Calculated properties

At the DFT (PBEsol) level, cubic perovskite MgRbF₃ shows an arithmetic mean of the Voigt and Reuss shear moduli of 46.56 GPa, a polycrystalline Young's modulus (Hill) of 115.4 GPa, a single-crystal elastic constant C11 of 129.4 GPa, a single-crystal elastic constant C12 of 45.76 GPa, a single-crystal elastic constant C44 of 50.02 GPa and an ω_max(Γ) of the simulation cell of 456.5 cm^-1.
At the DFT (PBEsol) level, wurtzite SiC (at 1.5 gigapascals) (remark: without LO-TO splitting) shows a highest Γ-point phonon frequency of 833 cm^-1. In the lab, SiC (3-layer polytype, F-43m) at ambient pressure shows a highest zone-centre phonon of 795 cm⁻¹ (Raman).